Calculations on Cr<sub>2</sub>OSI<sub>2</sub> (Pmm2) with r2SCAN+rVV10 yield a lattice constant a of 3.557 Å, a length of lattice vector b of 4.418 Å, a cell length c of 8.858 Å, a crystal density of 4.842 g/cc and an avg. NN distance r<sub>NN</sub> of 2.366 Å.

With DFT (LDA), we obtain for TiVO<sub>4</sub> (P2<sub>1</sub>/c) (biaxially strained by +0.5% in the (001) plane) a lattice constant a of 5.380 Å, a length of lattice vector b of 4.550 Å, a cell length c of 5.336 Å, a crystal density of 4.590 g/cc, an avg. NN distance r<sub>NN</sub> of 1.891 Å and a shortest O–neighbor distance in the first coordination shell of 1.881 Å.

With PBE+D3(BJ), we obtain for V2SSe2 (P-3m1) (at 2 GPa) a lattice constant a of 3.468 Å, a crystal density of 4.760 g/cc, an avg. NN distance r<sub>NN</sub> of 2.262 Å, a shortest V–neighbor distance in the first coordination shell of 2.157 Å and a distance from vanadium to the furthest atom in its first coordination sphere of 2.419 Å.

Calculations on ZrSn3Se8 (P-3m1) with PBE+D3(BJ) yield a lattice constant a of 7.643 Å, a cell length c of 5.983 Å, a crystal density of 5.921 g/cc, an avg. NN distance r<sub>NN</sub> of 2.708 Å, a shortest Se–neighbor distance in the first coordination shell of 2.706 Å and a distance from selenium to the furthest atom in its first coordination sphere of 2.741 Å.

With DFT-PBEsol, we obtain for MnP-type NiSi (Pnma) (-1.6% biaxial strain in the (010) plane) a lattice constant a of 5.035 Å, a length of lattice vector b of 3.422 Å, a cell length c of 5.418 Å, a crystal density of 6.175 g/cc, an avg. NN distance r<sub>NN</sub> of 2.259 Å and a shortest Ni–neighbor distance in the first coordination shell of 2.259 Å. As measured, NiSi (orthorhombic Pnma) has a = 5.178, b = 3.331 Å (Pnma setting, powder XRD, on the paper's own axes). As measured, unstrained NiSi (B31 (MnP type), Pnma) has a density of 5.86 g/cm³.

With DFT-PBEsol, we obtain for Ru2NiAl (Fm-3m) (at 2 GPa) a lattice constant a of 5.846 Å, a crystal density of 9.568 g/cc, an avg. NN distance r<sub>NN</sub> of 2.531 Å, a shortest Ni–neighbor distance in the first coordination shell of 2.531 Å, a distance from nickel to the furthest atom in its first coordination sphere of 2.531 Å and a (V − V<sub>0</sub>)/V<sub>0</sub> of -0.794 %.

Calculations on Ti<sub>6</sub>AlSiC<sub>4</sub> (P-6m2) (biaxially strained by +1% in the (0001) plane) with DFT-PBEsol yield a lattice constant a of 3.078 Å, a cell length c of 17.92 Å, a crystal density of 4.409 g/cc, an avg. NN distance r<sub>NN</sub> of 2.210 Å, a shortest Si–neighbor distance in the first coordination shell of 2.688 Å and a distance from silicon to the furthest atom in its first coordination sphere of 2.688 Å. As measured, unstrained Ti3Si0.5Al0.5C2 (alloy, P63/mmc) has a density of 4.35 g/cm³ (polycrystal, 298 K).

Calculations on Ge3Si3N8 (Pm) (-2% biaxial strain in the (010) plane) with DFT-PBEsol yield a lattice constant a of 7.662 Å, a length of lattice vector b of 3.024 Å, a cell length c of 7.672 Å, a crystal density of 4.450 g/cc, an avg. NN distance r<sub>NN</sub> of 1.746 Å and a shortest N–neighbor distance in the first coordination shell of 1.708 Å.